Relaxed structures from a DFT study of Na on Si's site in ZrSiO4 (I41/amd)

They can include metastable forms and reference structures, such as a clean host or a free molecule. Learned potentials proposed many of the starting structures, and made any amorphous part.

A periodic cell (NaO168Si41Zr42, charge +1), relaxed in r2SCAN with forces of up to 0.12 eV/Å left:
252
Lattice="-13.2452 0 5.988 -6.6226 -13.2452 0 3.3113 3.3113 14.9701" pbc="T T T"
O -4.543 -8.321 0.333
Si -3.32 -4.957 0.743
O -6.981 -10.206 0.88
O -6.413 -12.781 1.313
O -3.326 -6.181 1.815
O -3.321 -3.746 1.824
O -9.896 -12.778 1.871
Na -5.437 -10.48 2.121
Si -6.633 -4.956 2.235
Zr -3.316 -1.666 2.25
O -6.734 -12.388 2.609
O -5.425 -8.341 2.651
O -7.886 -8.23 2.659
O -1.222 -1.668 2.676
O -5.404 -1.627 2.675
O -12.089 -11.583 3.314
O -7.848 -4.967 3.317
O -5.413 -4.974 3.312
Zr -10.111 -11.579 3.71
Si -6.662 -8.309 3.715
Zr -9.944 -4.958 3.742
Zr -3.324 -4.967 3.743
Si -6.627 -1.648 3.743
O -9.944 -9.511 4.151
O -9.958 -7.06 4.159
O -3.328 -7.083 4.153
O -9.941 -2.865 4.174
O -3.321 -2.868 4.162
O -3.307 -0.422 4.168
O -6.67 -9.613 4.708
O -13.257 -9.501 4.811
O -13.248 -7.057 4.817
O -6.618 -7.111 4.812
O -6.625 -2.874 4.807
O -6.629 -0.426 4.816
O -0.116 -0.474 4.906
Si -9.94 -8.284 5.223
Zr -13.251 -4.957 5.234
Zr -6.634 -4.976 5.218
Si -3.316 -1.652 5.239
Zr -13.284 -11.59 5.254
Si -9.942 -1.653 5.254
Zr -6.551 -11.648 5.38
O -8.695 -11.594 5.508
O -11.153 -11.585 5.647
O -4.543 -4.974 5.648
O -2.104 -4.971 5.65
O -15.341 -11.602 5.665
O -17.798 -11.524 5.737
O -11.162 -4.966 5.664
O -8.722 -4.977 5.656
O -15.349 -8.284 6.312
O -11.154 -8.294 6.302
O -8.708 -8.289 6.283
O -4.552 -8.313 6.296
O -11.146 -1.675 6.348
O -8.715 -1.658 6.317
O -2.106 -1.685 6.322
O -4.541 -1.643 6.302
Si -16.532 -11.619 6.745
Si -9.879 -11.589 6.669
Zr -13.246 -8.275 6.725
Zr -6.629 -8.271 6.73
Si -9.94 -4.98 6.732
Si -3.324 -4.969 6.721
Zr -6.628 -1.665 6.731
Zr -13.236 -1.694 6.776
O -6.64 -6.194 7.14
O -6.638 -3.755 7.141
O -13.251 -10.373 7.158
O -6.589 -10.378 7.178
O -13.253 -6.198 7.158
O -13.246 -3.762 7.167
O -6.619 0.438 7.156
O 0.035 0.441 7.214
O -9.863 -10.375 7.75
O -3.24 0.443 7.748
O -9.939 -6.204 7.797
O -3.325 -6.189 7.788
O -9.937 -3.765 7.811
O -3.327 -3.746 7.79
O -9.909 0.419 7.832
O -16.528 -10.41 7.851
Si -13.206 -11.592 8.227
Zr -9.934 -8.285 8.217
Zr -3.318 -8.268 8.238
Zr -16.538 -8.238 8.226
Si -13.253 -4.985 8.235
Si -6.641 -4.971 8.214
Zr -9.934 -1.691 8.247
Zr -3.316 -1.649 8.22
Si 0.036 1.669 8.283
O -12.027 -8.295 8.646
O -7.843 -8.282 8.641
O -5.41 -8.268 8.649
O -5.407 -1.638 8.644
O -14.468 -8.289 8.655
O -12.025 -1.665 8.711
O -7.843 -1.656 8.651
O -1.217 -1.653 8.661
O -14.417 -11.605 9.319
O -11.982 -11.584 9.284
O -14.478 -4.981 9.299
O -12.034 -4.985 9.304
O -7.857 -4.972 9.291
O -5.42 -4.969 9.276
O -1.196 1.672 9.324
O 1.25 1.676 9.347
O -18.761 -11.999 9.493
Zr -9.899 -11.584 9.71
Si -13.242 -8.29 9.724
Si -6.629 -8.272 9.725
Zr -9.944 -4.985 9.73
Zr -3.326 -4.943 9.695
Si -6.623 -1.646 9.723
Si 0.002 -1.645 9.739
Zr -16.431 -11.661 9.76
Si -13.266 -1.648 9.761
O -16.589 -9.538 10.143
O -9.931 -9.503 10.136
O -9.941 -7.07 10.145
O -3.324 -2.84 10.127
O -3.311 -0.409 10.129
O -3.318 -7.029 10.156
O -9.935 -2.895 10.163
O -9.884 -0.463 10.171
O -13.244 -9.512 10.794
O -6.629 -9.488 10.803
O -13.251 -7.071 10.793
O -6.641 -7.049 10.79
O -13.255 -2.891 10.81
O -6.63 -2.865 10.788
O -6.621 -0.425 10.797
O 0.01 -0.42 10.807
Si -16.576 -8.309 11.214
Si -9.942 -8.287 11.22
Si -3.324 -8.243 11.241
Zr -13.252 -4.978 11.22
Zr -6.639 -4.958 11.203
Si -9.932 -1.684 11.242
Si -3.316 -1.627 11.21
Zr -6.568 1.655 11.245
Zr 0.019 1.668 11.262
O -11.166 -4.973 11.647
O -8.731 -4.975 11.645
O -4.551 -4.885 11.591
O -2.095 -4.862 11.58
O -4.509 1.667 11.65
O -2.077 1.663 11.649
O -17.723 -11.59 11.653
O -15.299 -11.599 11.662
O 2.103 1.726 11.713
O -15.352 -8.295 12.283
O -11.165 -8.29 12.288
O -8.727 -8.278 12.299
O -4.554 -8.241 12.299
O -8.719 -1.666 12.315
O -11.164 -1.65 12.297
O -4.538 -1.617 12.281
O -2.095 -1.621 12.281
Si -3.317 -4.866 12.636
Zr -13.257 -8.281 12.718
Zr -6.635 -8.275 12.719
Si -9.949 -4.964 12.722
Zr -13.258 -1.695 12.745
Zr -0.009 -1.652 12.726
Zr -6.625 -1.65 12.721
Si -9.888 1.659 12.749
Si -3.291 1.673 12.725
O -13.25 -6.198 13.136
O -6.628 -6.178 13.144
O -13.247 -3.763 13.141
O -6.683 -3.735 13.117
O -13.241 -10.369 13.154
O -6.652 -10.368 13.152
O -6.614 0.444 13.156
O 0.01 0.442 13.168
O -3.282 -6.114 13.632
O -3.332 -3.679 13.739
O -16.536 -10.364 13.809
O -9.926 -10.354 13.798
O -9.955 -6.182 13.794
O -9.951 -3.742 13.793
O -9.92 0.441 13.812
O -3.303 0.459 13.802
Zr -9.949 -8.266 14.216
Si -13.253 -4.983 14.212
Si -6.682 -4.944 14.195
Zr -9.935 -1.649 14.232
Zr -3.32 -1.621 14.22
Si -6.62 1.661 14.233
Si 0.003 1.667 14.235
Zr -3.375 -8.117 14.278
O -5.453 -8.373 14.611
O -14.475 -8.277 14.638
O -12.04 -8.276 14.644
O -5.414 -1.64 14.642
O -1.226 -1.638 14.641
O -7.869 -8.261 14.683
O -12.026 -1.656 14.652
O -7.85 -1.636 14.651
O -14.477 -4.969 15.267
O -12.04 -4.967 15.29
O -7.886 -4.976 15.284
O -5.475 -4.856 15.263
O -7.84 1.664 15.309
O -5.402 1.669 15.304
O -1.215 1.678 15.312
O 1.218 1.677 15.315
Zr -3.399 -4.948 15.594
Si -13.261 -8.272 15.717
Si -6.62 -8.276 15.72
Zr -9.957 -4.951 15.72
Si -6.63 -1.631 15.719
Zr -3.318 1.671 15.722
Zr -9.915 1.683 15.767
O -9.967 -9.487 16.147
O -9.977 -7.043 16.148
O -9.939 -2.857 16.148
O -3.322 -2.841 16.12
O -16.565 -9.465 16.151
O -9.94 -0.41 16.166
O -3.318 -0.404 16.155
O -13.258 -9.487 16.797
O -6.591 -7.066 16.813
O -13.265 -7.048 16.783
O -13.242 -2.864 16.796
O -6.651 -2.848 16.797
O -6.625 -0.415 16.797
Si -10.01 -8.265 17.203
Zr -13.256 -4.956 17.203
Zr -6.635 -4.932 17.196
Si -9.942 -1.638 17.224
Zr -6.627 1.671 17.234
O -8.725 -4.972 17.639
O -11.166 -4.949 17.642
O -4.54 1.674 17.649
O -8.716 1.719 17.687
O -15.346 -8.256 18.294
O -11.198 -8.269 18.298
O -11.159 -1.646 18.299
O -8.724 -1.641 18.298
Zr -13.298 -8.265 18.711
Si -9.945 -4.962 18.711
Si -9.926 1.735 18.784
O -13.259 -6.179 19.124
O -13.27 -3.741 19.148
O -6.642 2.893 19.169
O -9.927 0.467 19.81
O -9.921 2.92 19.914
Si -13.265 -4.971 20.209
O -12.028 -1.652 20.64

A periodic cell (NaO168Si41Zr42, charge +3), relaxed in r2SCAN with forces of up to 0.12 eV/Å left:
252
Lattice="-13.2452 0 5.988 -6.6226 -13.2452 0 3.3113 3.3113 14.9701" pbc="T T T"
O -4.553 -8.298 0.35
Si -3.301 -4.952 0.746
O -6.805 -10.625 1.133
O -9.919 -12.793 1.822
O -3.312 -6.178 1.819
O -3.291 -3.74 1.826
O -7.103 -11.822 2.038
Zr -3.319 -1.652 2.246
Si -6.618 -4.939 2.254
O -1.19 -1.601 2.63
O -7.855 -8.256 2.661
O -5.44 -8.305 2.673
O -5.4 -1.636 2.676
Na -5.483 -10.502 2.835
O -12.057 -11.579 3.305
O -7.731 -11.46 3.257
O -7.836 -4.954 3.322
O -5.395 -4.962 3.318
Zr -10.009 -11.578 3.676
Zr -9.928 -4.96 3.743
Si -6.623 -1.643 3.744
Si -6.667 -8.24 3.764
Zr -3.31 -4.954 3.753
O -9.939 -9.5 4.143
O -3.319 -7.087 4.146
O -9.938 -7.058 4.156
O -9.934 -2.866 4.179
O -3.287 -2.855 4.154
O -3.291 -0.416 4.155
O -13.266 -9.505 4.804
O -6.608 -9.52 4.781
O -13.253 -7.075 4.808
O -6.637 -7.043 4.833
O -6.615 -2.863 4.815
O -6.635 -0.424 4.813
O -0.107 -0.388 4.84
Zr -13.276 -11.59 5.226
Si -9.93 -8.281 5.225
Zr -13.239 -5.007 5.21
Zr -6.621 -4.943 5.245
Si -3.293 -1.638 5.233
Si -9.932 -1.648 5.251
Zr -6.78 -11.582 5.418
O -11.19 -11.585 5.643
O -8.79 -11.565 5.579
O -17.873 -11.652 5.697
O -15.378 -11.568 5.671
O -11.159 -4.975 5.664
O -8.713 -4.964 5.665
O -4.525 -4.953 5.654
O -2.09 -4.952 5.651
O -15.356 -8.303 6.325
O -11.148 -8.284 6.298
O -8.701 -8.284 6.29
O -4.535 -8.295 6.294
O -11.154 -1.653 6.334
O -2.077 -1.655 6.312
O -8.713 -1.649 6.326
O -4.517 -1.643 6.298
Si -16.615 -11.61 6.702
Si -9.975 -11.581 6.716
Zr -13.23 -8.29 6.719
Si -9.935 -4.98 6.731
Si -3.306 -4.949 6.73
Zr -6.597 -1.659 6.732
Zr -6.621 -8.242 6.756
Zr -13.238 -1.818 6.775
O -13.175 -10.371 7.144
O -6.729 -10.35 7.224
O -13.249 -6.217 7.153
O -6.612 -6.173 7.167
O -13.228 -3.791 7.172
O -6.612 -3.74 7.159
O -6.563 0.436 7.15
O 0.004 0.463 7.202
O -16.657 -10.416 7.829
O -9.901 -10.364 7.781
O -9.929 -6.196 7.804
O -3.309 -6.174 7.792
O -9.948 -3.757 7.805
O -3.307 -3.734 7.806
O -9.929 0.44 7.817
O -3.264 0.442 7.773
Si -13.049 -11.589 8.192
Zr -9.926 -8.28 8.226
Zr -16.523 -8.226 8.224
Zr -3.305 -8.244 8.212
Si -13.241 -5.024 8.244
Si -6.616 -4.952 8.24
Zr -9.896 -1.703 8.235
Zr -3.29 -1.647 8.228
Si -6.593 -11.57 8.294
O -12.02 -8.287 8.649
O -7.809 -1.655 8.644
O -14.459 -8.312 8.654
O -5.403 -8.278 8.651
O -7.838 -8.247 8.657
O -5.377 -1.64 8.655
O -1.197 -1.649 8.656
O -12.033 -1.511 8.65
O -14.247 -11.564 9.292
O -11.883 -11.593 9.298
O -14.466 -4.985 9.3
O -12.021 -4.987 9.302
O -7.841 -4.95 9.304
O -5.398 -4.952 9.312
O 1.272 1.688 9.323
O -1.173 1.638 9.36
Zr -16.169 -11.657 9.605
Si -13.232 -8.29 9.729
Si -6.62 -8.269 9.733
Zr -9.927 -4.984 9.733
Zr -3.311 -4.943 9.728
Si -13.252 -1.587 9.742
Si -6.594 -1.644 9.73
Si 0.023 -1.647 9.733
Zr -3.222 1.659 9.737
O -16.551 -9.544 10.116
O -9.913 -9.5 10.15
O -3.312 -7.033 10.126
O -9.954 -2.878 10.143
O -9.762 -0.462 10.116
O -9.942 -7.062 10.151
O -3.301 -2.862 10.158
O -3.279 -0.422 10.152
O -18.088 -11.8 10.534
O -13.222 -9.514 10.801
O -6.623 -9.491 10.805
O -13.248 -7.065 10.795
O -6.623 -7.049 10.803
O -6.606 -2.859 10.806
O -13.221 -2.843 10.771
O -6.599 -0.412 10.796
O 0.04 -0.428 10.809
Si -16.559 -8.316 11.204
Si -9.94 -8.28 11.222
Si -3.316 -8.251 11.182
Zr -13.24 -4.961 11.218
Zr -6.619 -4.959 11.228
Si -9.896 -1.658 11.216
Si -3.294 -1.64 11.226
Zr -6.497 1.659 11.269
Zr 0.041 1.659 11.268
O -15.345 -11.622 11.604
O -11.154 -4.964 11.643
O -8.713 -4.96 11.648
O -4.53 -4.963 11.67
O -2.095 -4.959 11.667
O -4.475 1.665 11.669
O -2.046 1.667 11.674
O 2.122 1.72 11.715
O -17.879 -11.223 11.88
O -15.338 -8.304 12.274
O -11.159 -8.285 12.295
O -8.724 -8.27 12.297
O -4.533 -8.249 12.264
O -8.698 -1.68 12.307
O -11.146 -1.581 12.253
O -4.515 -1.628 12.3
O -2.079 -1.642 12.305
Zr -13.247 -8.266 12.723
Zr -6.656 -8.278 12.711
Si -9.936 -4.959 12.717
Si -3.312 -4.937 12.736
Zr -13.236 -1.671 12.727
Zr -6.608 -1.658 12.729
Zr 0.01 -1.659 12.727
Si -3.258 1.675 12.746
Si -16.447 -11.565 12.772
O -13.254 -6.176 13.136
O -13.241 -3.742 13.132
O -6.62 -3.743 13.148
O -13.245 -10.377 13.151
O -6.614 -10.368 13.158
O -6.62 -6.19 13.154
O -6.607 0.448 13.152
O 0.026 0.435 13.166
O -16.486 -10.353 13.814
O -9.91 -10.353 13.81
O -9.936 -6.174 13.792
O -3.313 -6.147 13.847
O -9.948 -3.733 13.783
O -3.315 -3.723 13.817
O -9.916 0.438 13.776
O -3.282 0.456 13.81
Zr -3.367 -8.216 14.092
Zr -9.941 -8.262 14.219
Si -13.252 -4.96 14.214
Si -6.635 -4.964 14.216
Zr -9.919 -1.656 14.215
Zr -3.301 -1.617 14.216
Si -6.612 1.659 14.241
Si 0.019 1.66 14.233
O -14.468 -8.266 14.633
O -12.031 -8.273 14.639
O -7.844 -8.272 14.642
O -5.405 -8.341 14.608
O -12.01 -1.647 14.633
O -7.833 -1.638 14.647
O -5.392 -1.644 14.649
O -1.213 -1.648 14.652
O -14.469 -4.952 15.29
O -12.034 -4.957 15.286
O -7.852 -4.953 15.29
O -5.411 -4.957 15.292
O -7.835 1.651 15.313
O -5.392 1.665 15.304
O -1.199 1.666 15.308
O 1.245 1.66 15.306
Si -13.251 -8.27 15.709
Si -6.612 -8.279 15.696
Zr -9.953 -4.957 15.706
Zr -3.356 -4.877 15.734
Si -6.614 -1.64 15.721
Zr -3.304 1.675 15.726
Zr -9.905 1.676 15.769
O -16.552 -9.479 16.126
O -9.947 -9.487 16.141
O -9.953 -7.045 16.136
O -9.929 -2.861 16.132
O -3.301 -0.42 16.145
O -3.307 -2.858 16.151
O -9.925 -0.412 16.154
O -13.255 -9.487 16.791
O -13.253 -7.055 16.788
O -6.618 -7.055 16.766
O -13.234 -2.867 16.795
O -6.615 -2.865 16.789
O -6.62 -0.425 16.801
Si -9.967 -8.264 17.2
Zr -13.256 -4.959 17.212
Zr -6.654 -4.952 17.205
Si -9.927 -1.646 17.209
Zr -6.61 1.661 17.233
O -11.173 -4.966 17.633
O -8.73 -4.97 17.632
O -4.529 1.664 17.643
O -8.704 1.723 17.702
O -11.174 -8.271 18.287
O -15.358 -8.25 18.268
O -11.14 -1.66 18.292
O -8.711 -1.659 18.287
Zr -13.254 -8.277 18.687
Si -9.953 -4.978 18.699
Si -9.914 1.705 18.788
O -13.282 -6.204 19.152
O -13.254 -3.754 19.153
O -6.619 2.891 19.156
O -9.916 0.437 19.812
O -9.929 2.892 19.945
Si -13.27 -4.979 20.218
O -12.008 -1.654 20.641

A periodic cell (NaO168Si41Zr42, atomic moments summing to 0.8 μB), relaxed in r2SCAN with forces of up to 0.12 eV/Å left:
252
Lattice="-13.2452 0 5.988 -6.6226 -13.2452 0 3.3113 3.3113 14.9701" pbc="T T T"
O -4.54 -8.29 0.315
Si -3.321 -4.977 0.737
O -6.866 -12.787 1.24
O -9.98 -12.802 1.831
O -3.325 -6.197 1.812
O -3.331 -3.762 1.815
Na -5.578 -10.593 2.185
Si -6.631 -4.954 2.231
Zr -3.318 -1.68 2.235
O -7.364 -12.358 2.402
O -5.429 -8.365 2.636
O -7.882 -8.231 2.65
O -1.232 -1.754 2.662
O -5.407 -1.643 2.675
O -12.08 -11.588 3.32
O -7.844 -4.963 3.316
O -5.413 -4.972 3.309
Zr -10.074 -11.593 3.701
Si -6.658 -8.3 3.707
Zr -9.941 -4.961 3.741
Zr -3.321 -4.975 3.732
Si -6.627 -1.654 3.747
O -9.942 -9.507 4.133
O -9.954 -7.06 4.15
O -3.3 -0.439 4.14
O -3.332 -7.071 4.158
O -9.942 -2.867 4.177
O -3.333 -2.882 4.155
O -6.666 -9.576 4.723
O -13.252 -9.509 4.805
O -13.247 -7.069 4.811
O -6.605 -7.096 4.798
O -6.619 -2.879 4.811
O -6.629 -0.433 4.818
O -0.102 -0.474 4.865
Si -9.936 -8.287 5.211
Zr -13.25 -4.975 5.231
Zr -6.628 -4.982 5.221
Si -3.312 -1.659 5.222
Zr -13.283 -11.594 5.257
Zr -6.417 -11.648 5.293
Si -9.943 -1.652 5.256
O -8.675 -11.597 5.461
O -11.136 -11.592 5.631
O -4.538 -4.974 5.646
O -2.097 -4.966 5.645
O -15.366 -11.581 5.678
O -11.158 -4.969 5.662
O -8.719 -4.972 5.654
O -17.838 -11.589 5.76
O -15.346 -8.299 6.308
O -11.151 -8.297 6.291
O -8.708 -8.279 6.273
O -4.536 -8.304 6.315
O -11.157 -1.657 6.338
O -8.716 -1.663 6.318
O -2.099 -1.694 6.301
O -4.535 -1.637 6.288
Si -9.84 -11.589 6.634
Zr -13.247 -8.29 6.722
Zr -6.624 -8.295 6.717
Si -9.937 -4.97 6.73
Si -3.317 -4.964 6.715
Zr -6.626 -1.665 6.732
Si -16.563 -11.62 6.77
Zr -13.251 -1.715 6.753
O -13.244 -10.382 7.149
O -6.637 -6.2 7.134
O -6.632 -3.757 7.136
O -6.622 0.436 7.149
O -6.588 -10.365 7.174
O -13.251 -6.21 7.153
O -13.242 -3.779 7.153
O 0.052 0.426 7.192
O -9.838 -10.374 7.725
O -3.212 0.444 7.724
O -16.604 -10.397 7.849
O -9.934 -6.199 7.791
O -3.316 -6.179 7.788
O -9.941 -3.755 7.808
O -3.323 -3.737 7.78
O -9.904 0.409 7.838
Si -13.22 -11.596 8.233
Zr -16.552 -8.276 8.231
Zr -9.929 -8.288 8.2
Si -13.253 -4.996 8.228
Si -6.637 -4.978 8.206
Zr -3.306 -1.638 8.202
Si 0.054 1.662 8.248
Zr -3.309 -8.264 8.256
Zr -9.934 -1.658 8.255
O -14.466 -8.292 8.649
O -12.024 -8.298 8.639
O -7.839 -8.278 8.634
O -7.833 -1.667 8.645
O -1.211 -1.655 8.646
O -5.399 -1.635 8.636
O -5.403 -8.269 8.653
O -12.042 -1.612 8.667
O -14.416 -11.596 9.322
O -11.969 -11.59 9.264
O -14.476 -4.983 9.292
O -12.032 -4.99 9.294
O -7.854 -4.971 9.283
O -5.415 -4.971 9.267
O -1.176 1.662 9.303
O 1.269 1.673 9.325
O -18.513 -11.863 9.676
Zr -9.888 -11.581 9.68
Si -13.241 -8.289 9.719
Si -6.627 -8.272 9.719
Zr -9.943 -4.984 9.723
Zr -3.319 -4.931 9.682
Si -13.268 -1.65 9.734
Si -6.614 -1.647 9.717
Si 0.008 -1.648 9.723
Zr -16.532 -11.645 9.861
O -9.93 -9.502 10.119
O -9.942 -7.07 10.133
O -3.319 -2.831 10.113
O -3.303 -0.406 10.113
O -16.558 -9.509 10.168
O -3.309 -7.017 10.155
O -9.948 -2.903 10.165
O -9.843 -0.482 10.193
O -13.234 -9.502 10.797
O -6.627 -9.491 10.794
O -13.25 -7.066 10.785
O -6.641 -7.048 10.783
O -13.218 -2.89 10.79
O -6.622 -2.869 10.78
O -6.61 -0.431 10.795
O 0.017 -0.427 10.795
Si -16.563 -8.288 11.23
Si -9.944 -8.288 11.205
Si -3.321 -8.23 11.241
Zr -13.244 -4.974 11.213
Zr -6.636 -4.958 11.195
Si -3.311 -1.619 11.198
Zr -6.569 1.658 11.221
Zr 0.019 1.662 11.233
Si -9.912 -1.697 11.253
O -11.161 -4.978 11.642
O -8.726 -4.974 11.639
O -4.546 -4.87 11.573
O -2.089 -4.842 11.562
O -4.502 1.669 11.632
O -2.074 1.665 11.632
O -15.253 -11.597 11.709
O 2.103 1.711 11.703
O -17.674 -11.552 11.861
O -15.341 -8.27 12.299
O -11.163 -8.289 12.279
O -8.73 -8.281 12.283
O -4.558 -8.228 12.29
O -8.701 -1.692 12.328
O -11.145 -1.642 12.308
O -4.53 -1.615 12.271
O -2.089 -1.619 12.268
Si -3.312 -4.855 12.617
Zr -13.252 -8.282 12.719
Zr -6.647 -8.276 12.708
Si -9.943 -4.969 12.716
Zr -13.247 -1.673 12.724
Zr -0.005 -1.657 12.716
Zr -6.614 -1.643 12.717
Si -3.289 1.673 12.708
Si -9.793 1.668 12.839
O -6.652 -10.374 13.139
O -13.24 -6.192 13.13
O -6.63 -6.172 13.13
O -13.238 -3.756 13.131
O -6.671 -3.729 13.105
O 0.008 0.434 13.148
O -13.223 -10.364 13.163
O -6.597 0.441 13.162
O -3.273 -6.106 13.601
O -3.33 -3.671 13.724
O -9.923 -10.357 13.787
O -9.95 -6.189 13.788
O -9.945 -3.75 13.791
O -3.298 0.459 13.787
O -16.424 -10.351 13.888
O -9.82 0.436 13.88
Zr -9.953 -8.271 14.207
Si -13.243 -4.974 14.202
Si -6.674 -4.938 14.184
Zr -9.925 -1.652 14.242
Zr -3.313 -1.616 14.211
Si -6.601 1.661 14.235
Si -0.004 1.656 14.216
Zr -3.397 -8.118 14.251
O -5.484 -8.353 14.587
O -14.466 -8.261 14.647
O -12.033 -8.273 14.645
O -12.013 -1.66 14.648
O -1.223 -1.65 14.63
O -5.403 -1.64 14.639
O -7.89 -8.25 14.663
O -7.837 -1.65 14.654
O -5.466 -4.856 15.249
O -14.469 -4.965 15.257
O -12.033 -4.967 15.284
O -7.88 -4.979 15.272
O -7.805 1.661 15.332
O -5.381 1.666 15.303
O -1.221 1.659 15.292
O 1.207 1.65 15.3
Zr -3.377 -4.952 15.578
Si -13.251 -8.27 15.721
Si -6.647 -8.282 15.704
Zr -9.951 -4.964 15.714
Si -6.617 -1.638 15.72
Zr -3.308 1.671 15.718
O -3.667 -6.88 15.803
Zr -9.897 1.679 15.789
O -9.964 -9.492 16.147
O -9.972 -7.051 16.15
O -9.932 -2.87 16.147
O -3.32 -2.837 16.116
O -3.312 -0.404 16.148
O -16.562 -9.46 16.172
O -9.935 -0.423 16.183
O -13.248 -9.484 16.802
O -6.598 -7.076 16.799
O -13.255 -7.047 16.788
O -13.237 -2.866 16.784
O -6.639 -2.854 16.796
O -6.615 -0.422 16.799
Si -9.998 -8.272 17.209
Zr -13.251 -4.958 17.195
Zr -6.625 -4.944 17.183
Si -9.937 -1.655 17.228
Zr -6.616 1.67 17.232
O -11.162 -4.961 17.638
O -8.72 -4.976 17.632
O -8.709 1.707 17.69
O -4.536 1.664 17.65
O -11.19 -8.275 18.304
O -15.342 -8.249 18.292
O -11.156 -1.666 18.3
O -8.719 -1.661 18.299
Zr -13.293 -8.27 18.727
Si -9.939 -4.973 18.704
Si -9.928 1.719 18.776
O -13.271 -6.184 19.125
O -13.25 -3.747 19.134
O -6.631 2.887 19.164
O -9.932 0.448 19.797
O -9.93 2.906 19.891
Si -13.259 -4.971 20.203
O -12.027 -1.663 20.637
